First-principles data

Calculations on SnSi2C3 [P3m1] with r²SCAN yield a density of states within about 0.2 eV of the Fermi level of 0.144 states/eV per atom. Calculations on L12 Zr₃Al with PET-OMat-S (machine-learned potential) yield a volume of 21 Å³ per atom. Experiment gives Zr3Al (Pm-3m) a volume of 21.18 Å³/atom (diffraction). With GGA-PBEsol, we obtain for rhombohedral CdSrF₂I₂ [R3̄m, #166] a density of 5.133 g/cm³, a mean distance to the nearest neighbour of 2.709 Å, a lattice constant a of 4.039 Å, a lattice constant c of 33.79 Å and a mean distance from the Cd site to its 6 nearest neighbours of 2.935 Å. With PW91, we obtain for wurtzite BP [P63mc] a volume of 12 Å³ per atom. In the lab, BP (F-43m) shows a volume of 11.68 Å³/atom (diffraction). Calculations on trigonal Mn₂NiO₃ [P3̄m1, #164] with GGA-PBE (remark: doubtful: the cells may differ in a second way, such as a distortion that only some of them made, so their differences needn't come from the stated change) yield a magnetic moment of 1.8 μB per atom. With rev-vdW-DF2, we obtain for trigonal HfMoSe₃Te [P3m1, #156] (under biaxial strain of +2% in the (0001) plane) a lattice constant a of 3.550 Å, a lattice constant c of 13.28 Å, a density of 7.320 g/cm³, a mean distance to the nearest neighbour of 2.659 Å, a shortest distance from Hf to its first shell of neighbours of 2.628 Å and a longest distance from Hf to its first shell of neighbours of 2.901 Å. With GGA-PBEsol, we obtain for Hf2VCN2 [I4mm] (remark: not the ground state; doubtful) a density of 11.46 g/cm³. Calculations on hexagonal NbP [P6̄m2, #187] with MACE-MPA-0 (machine-learned potential) yield a volume of 15 Å³ per atom. With SevenNet-0 (machine-learned potential), we obtain for rhombohedral Fe₃Co₄ [R3̄m, #166] (uniaxial [112̄0] strain of +1.6%) a volume of 11 Å³ per atom. With GGA-PBE, we obtain for Ni2AuSn [P42/mmc] a density of 11.97 g/cm³, a mean distance to the nearest neighbour of 2.669 Å, a lattice constant a of 6.170 Å and a lattice constant c of 6.309 Å. With r2SCAN+rVV10, we obtain for Fe4SbAs [P4mm] a magnetic moment of 1.7 μB per atom. With GGA-PBEsol, we obtain for cubic BaF₂ [Fm3̄m, #225] a shear modulus (Hill average) of 24.75 GPa, a Young's modulus (Hill average) of 65.39 GPa, an elastic constant C11 of 94.36 GPa, an elastic constant C12 of 44.08 GPa and an elastic constant C44 of 24.49 GPa. In the lab, it shows a shear modulus of 25 GPa, a Young's modulus of 65.6 GPa (295 K, Hill average of single-crystal elastic constants), a C11 of 92 GPa (C1, single crystal, 300 K), a C12 of 41.57 GPa (single crystal, 298 K) and a C44 of 25.68 GPa (single crystal, 298 K). With r²SCAN, we obtain for trigonal Zn₈S₅Se₃ [P3m1, #156] (under biaxial strain of +2% in the (0001) plane) an electron effective mass of 0.17 electron masses. Calculations on rhombohedral BaPbCl₆ [R3̄m, #166] with GGA-PBEsol yield a computed band gap of 0.4 eV. With GGA-PBE, we obtain for Na2VF6 [P-3m1] (remark: doubtful: it includes the strain energy of another functional's geometry) a formation energy of -2.8 eV per atom. With DFT-LDA, we obtain for rhombohedral Ti₅RuAlC₃ [R3m, #160] (uniaxial [0001] strain of +2%) a lattice constant a of 2.983 Å, a lattice constant c of 47.63 Å, a density of 5.477 g/cm³, a mean distance to the nearest neighbour of 2.214 Å, a shortest distance from Al to its first shell of neighbours of 2.881 Å and a longest distance from Al to its first shell of neighbours of 2.983 Å. With RPBE, we obtain for orthorhombic TiSi [Cmmm, #65] a lowest optical phonon at the zone centre (negative if imaginary) of 122.9 cm⁻¹. With GGA-PBE, we obtain for orthorhombic Nb₃N₅ [Cmcm, #63] a longest distance from N to its first shell of neighbours of 2.299 Å. With PBE+D3(BJ), we obtain for rhombohedral Sb₂SeTe₂ [R3m, #160] a computed band gap of 0.2 eV. Measurements on Sb2SeTe2 (R-3m) find a band gap of 0.34 eV (296 K, optical transmission). Calculations on hexagonal FeCo₉ [P6̄m2, #187] (external pressure of 6 GPa) with GGA-PBEsol yield a density of states within about 0.2 eV of the Fermi level of 0.941 states/eV per atom, a spin polarisation near the Fermi level of -54.13 % and a largest spin moment on one atom of 2.262 μB. With RPBE, we obtain for cubic La₂FeAlO₆ [Fm3̄m, #225] a computed band gap of 0.0 eV. With DFT-LDA, we obtain for Janus SnSSe an electron effective mass of 0.28 electron masses. Calculations on a nanosheet of MoS₂ (+1.2% equibiaxial in-plane strain) with non-SCC DFTB+LJ (tight binding) yield a hole mass (harmonic mean over directions) of 0.630 m_e, an energy relative to the unstrained cell of 5.860 meV/atom and a mean in-plane stress, positive in tension of 2.485 N/m. With r²SCAN, we obtain for LuNbO4 [P-4m2] (at 12 GPa) a computed smallest direct gap of 2.329 eV. Calculations on trigonal Cd₂Zn₂S₃Se [P3m1, #156] ((0001) in-plane biaxial strain of +3%, no out-of-plane cell relaxation) with PET-OMAD-S (machine-learned potential) (remark: without LO-TO splitting) yield a highest zone-center phonon of 309 cm⁻¹. Calculations on tetragonal Ba₂MnFeO₆ [P4/mmm, #123] (under biaxial strain of +1% in the (001) plane) with GGA-PBEsol yield a magnetic moment of 0.7 μB per atom. With PET-OMat-S (machine-learned potential), we obtain for orthorhombic Sn₂S₃Se [Imm2, #44] ((001) in-plane biaxial strain of +1.5%, no out-of-plane cell relaxation) an energy relative to the unstrained cell of 2.793 meV/atom and a mean in-plane stress, positive in tension of 1.131 GPa. Calculations on tetragonal CuInO₂ [P4/mmm, #123] (external pressure of 12 GPa) with PET-MAD-S 1.6 (machine-learned potential) yield a volume of 11 Å³ per atom. In the lab, CuInO2 (R-3m) at ambient pressure shows a volume of 13.60 Å³/atom (diffraction). Calculations on Zr3Si3N8 [R3] (-0.5% uniaxial strain along [0001]) with GGA-PBE yield a computed smallest direct gap of 2.449 eV. With GGA-PBEsol, we obtain for tetragonal Zn₂SiO₄ [I4/mmm, #139] a computed band gap of 1.3 eV. When Zn2SiO4 (willemite, R-3) is measured, the band gap is 5.4 eV. With GGA-PBE, we obtain for ZrCoAs [F-43m] a bulk modulus of 152 GPa. With GGA-PBE, we obtain for Sr2HfTiO6 [P4/mmm] (at 3 GPa) a volume of 13 Å³ per atom.